Computed values

Q: What does DFT-r2SCAN give for theta-Al₂O₃ (under an applied pressure of 6 GPa)?
A: The lowest optical phonon frequency at Γ (imaginary shown as negative) is 198.8 1/cm, the Tr(κ_L)/3 at room temperature is 47.44 W/(m K) and the κ_l,avg (300 K, no isotope scattering) is 47.53 W/(m K).
As measured, Al2O3 (phase not stated) at ambient pressure has a thermal conductivity of 40 W/(m K) (273.2 K, typical value).

Q: What does DFT-r2SCAN give for NaMg2AlS4 (space group I-42m)?
A: The electron effective mass is 0.29 m_e.

Task: estimate the DFT-r2SCAN result for orthorhombic Sn₄Ga₂Au₂SrBa (space group Amm2) (remark: without LO-TO splitting).
Answer: highest optical phonon frequency at Γ 199 1/cm

Q: What does DFT-r2SCAN give for MgCoSb (space group F-43m)?
A: The V/N is 18.0 Å3/atom.

Q: What does DFT (LDA) give for rhombohedral Lu₄S (space group R3̄m)?
A: The DOS within ~0.2 eV of E_F is 1.128 states/eV per atom.

Q: What does HSE12 give for cubic Na₂KP (space group Fm3̄m)?
A: The V/N is 23.1 Å3/atom.

Q: What does DFT-PBEsol give for Cd4S2SeTe (space group R3m) (+1.5% uniaxial strain along [1-100])?
A: The V/N is 27.9 Å3/atom.

Q: What does SevenNet-l3i5 (machine-learned potential) give for tetragonal Rb₂CsTeF (space group P4/mmm)?
A: The bulk modulus B is 15 GPa.

Q: What does DFT-PBEsol give for monoclinic CdBaB₂O₅ (space group C2) (in the unit cell of BaMgB₂O₅)?
A: The lowest optical phonon frequency at Γ (imaginary shown as negative) is 40.83 1/cm, the average high-frequency dielectric constant is 3.308 and the static refractive index n(0) averaged over directions is 1.819.

Task: estimate the PET-OMAD-S (machine-learned potential) result for KF (space group Fm-3m) (+0.8% biaxial strain in the (111) plane).
Answer: V/N 18.9 Å3/atom
Measurements on unstrained KF (Fm-3m) find a volume of 19.11 Å³/atom (diffraction).

Task: estimate the DFT-r2SCAN result for monoclinic GeSiCSn (space group Cc) (under an applied pressure of 5 GPa).
Answer: lowest optical phonon frequency at Γ (imaginary shown as negative) 101.0 1/cm

Task: estimate the DFT (LDA) result for triclinic PbSn₇O₁₂ (space group P1) (remark: doubtful: it includes the strain energy of another functional's geometry).
Answer: formation energy referenced to the P21/c phases of Pb₂O₃ and Sn₂O₃ 55.44 meV atom⁻¹

Task: estimate the DFT-r2SCAN result for rhombohedral Hg₃CdTe₄ (space group R3m) (under an applied pressure of 2 GPa).
Answer: cell length a 4.581 Å, unit cell dimension c 44.78 Å, mass density 7.496 g/cm³, average nearest-neighbor distance ⟨d_NN⟩ 2.801 Å, shortest Cd–neighbor distance in the first coordination shell 2.798 Å and distance from cadmium to the furthest atom in its first coordination sphere 2.800 Å

Q: What does DFT-PBEsol give for tetragonal NbHfSi₂As₂ (space group P4mm)?
A: The C33 is 306.7 GPa, the C44 is 88.85 GPa, the Drude plasma energy ħω_p averaged over directions is 3.573 eV, the intraband plasma frequency ω_p (E ∥ ab) is 4.155 eV, the free-carrier plasma energy in the c direction is 1.941 eV and the (ρλ)_avg over directions is 23.80 10⁻¹⁶ Ω m².

Task: estimate the DFT-PBEsol result for triclinic Sc₂Ag₂CdMgTe₆ (space group P1) (remark: doubtful).
Answer: electron effective mass 0.89 m_e

Q: What does DFT-PBEsol give for MgLi2SiSSe3 (space group Cm)?
A: The bulk modulus B is 39 GPa.